First-principles data

| Formula | Space group | Case | Theory | Remark | Result | experiment |
|---|---|---|---|---|---|---|
| calcium aluminum carbide (Ca$_{2}$Al$_{3}$C$_{4}$) | R$\bar{3}$m, rhombohedral | gap: HSE06, wavelength: 207, period: 100, width: 30, height: 150 | r²SCAN with the gap of HSE06, with independent particles | - | film's refractive index n at 207 nm 2.64; film's extinction coefficient k at 207 nm 1.43 | - |
| Sr$_{3}$BaSb$_{4}$Se$_{8}$F$_{4}$ | P1, triclinic | - | r2SCAN | - | electronic permittivity by r2SCAN 7.46 | - |
| lithium indium fluoride (LiInF$_{2}$) | I4/mcm, tetragonal | - | r²SCAN+rVV10 | - | volume 14.1 Å³ per atom | - |
| lithium copper sulfide (Li$_{2}$Cu$_{5}$S$_{5}$) | C2, monoclinic | - | r2SCAN | - | energy above competing phases 26 meV/atom; states at Fermi level 0.54 per eV per atom | - |
| terbium zirconium sulfide (Tb$_{3}$ZrS$_{6}$) | Pnnm, orthorhombic | - | r²SCAN+rVV10 | - | spin polarisation of the current, negative for the minority spin 0.00 %; root-mean-square Fermi velocity 3.28 10⁵ m/s; lowest plasma frequency of any direction 0.94 eV; resistivity times mean free path 56.5 10⁻¹⁶ Ω m²; resistivity times mean free path, along the best axis 24.9 10⁻¹⁶ Ω m²; resistivity times mean free path, along the worst axis 167.4 10⁻¹⁶ Ω m² | - |
| RbTeO3 | C2/c | - | r2SCAN | - | density 5.71 g/cm³; energy above competing phases 99 meV/atom; cohesive energy 3.62 eV/atom | - |
| manganese vanadium fluoride (MnV$_{2}$F$_{6}$) | C2/m, monoclinic | - | r²SCAN+U | - | density 3.83 g/cm³; energy above competing phases 39 meV/atom | - |
| rocksalt titanium(IV) carbide | Fm$\bar{3}$m, cubic | - | r2SCAN | - | bulk modulus 264 GPa | bulk modulus = 242 GPa (NaCl structure, from elastic constants) |
| Nb$_{2}$Fe$_{2}$Pb$_{3}$BaO$_{12}$ | P4$_{2}$nm, tetragonal | - | r²SCAN+U | - | net moment 0.00 μB per atom | - |
| FeMn$_{10}$Ge$_{9}$N$_{20}$ | I$\bar{4}$, tetragonal | - | r2SCAN | - | largest atomic moment 3.79 μB; magnetisation 0.10 T; size of the spin polarisation at Fermi level 80 %; lead of parallel spins over the best other order -305 meV per magnetic atom | - |
| Mo$_{5}$Ni$_{3}$Si$_{6}$N$_{12}$F$_{12}$ | Pm, monoclinic | - | r²SCAN+rVV10 | - | shear modulus 50 GPa; Young's modulus 126 GPa | - |
| bismuth antimonide | R3m, rhombohedral | - | Meep, on r²SCAN | - | wire-grid extinction ratio at 193 nm 6.7 dB; wire-grid transmittance at 193 nm 21 % | - |
| CsAlC$_{2}$N$_{4}$ | Fdd2, orthorhombic | - | HSE06 | - | calculated least direct gap 5.13 eV | - |
| ScSbTe2I2 | C2/m | carriers: electrons | HSE06 | - | electron mass in HSE06, in the lightest direction 0.21 mₑ; electron mass in HSE06, in the heaviest direction 9.21 mₑ; assured density-of-states mass of the electrons in HSE06 1.06 mₑ; complexity factor of the electrons in HSE06 3; assured complexity factor of the electrons in HSE06 3; least vertical distance from the electrons' band to the next, near its edge, in HSE06 0.32 eV | - |
| Ba$_{8}$Bi$_{3}$C$_{6}$H$_{6}$Te$_{3}$I$_{4}$F$_{15}$ | P3, trigonal | - | HSE06 | without spin-orbit coupling | calculated band gap 0.21 eV | - |
| gallium telluride (Ga$_{2}$Te) | P4$_{1}$2$_{1}$2, tetragonal | - | r²SCANh | - | net moment 0.00 μB per atom | - |
| PdIn | Pm-3m | wavelength: 633, thickness: 10 | PBEsol | - | yellowness b* 2; chroma C* 3; share of sunlight that a flat surface absorbs 32 %; transmittance of daylight through a film 10 nm thick 41 %; width of the hyperbolic range of photon energy 0.00 eV; contrast of the reflectance between polarisations at 633 nm 0 points | - |
| gallium sesquiselenide | C2/m, monoclinic | - | HSE06 | - | volume 31.2 Å³ per atom | Ga2Se3 (Cc): volume = 24.56 Å³/atom (diffraction) |
| lithium calcium nickel hydride (LiCa$_{4}$Ni$_{3}$H$_{12}$) | Im$\bar{3}$m, cubic | spin-orbit: if heavy | r2SCAN | - | resistivity at 300 K of a square wire 8 nm wide in r2SCAN, with any correction for spin-orbit coupling 17.7 μΩ cm | - |
| L10 MnIr | P4/mmm | - | r2SCAN | - | largest atomic moment 3.42 μB; magnetisation 0.00 T; size of the spin polarisation at Fermi level 0.00 %; lead of parallel spins over the best other order -185 meV per magnetic atom | - |
| lutetium gallium aluminum oxide (Lu$_{3}$Ga$_{2}$Al$_{3}$O$_{12}$) | Ia$\bar{3}$d, cubic | - | r²SCAN, Reuss's bound at 300 K | - | Reuss bulk modulus at 300 K by r2SCAN 182.4 GPa | - |
| intermetallic BaSrHgSn | F$\bar{4}$3m, cubic | - | r2SCAN | - | bulk modulus 31 GPa | - |
| molybdenum rhenium silicide (MoRe$_{4}$Si$_{3}$) | I4/mcm, tetragonal | - | PBEsol | - | energy of formation -0.21 eV per atom | - |
| Li2AuAlAs2 | I-42d | - | HSE06 | - | calculated least direct gap 0.88 eV; density 6.00 g/cm³ | - |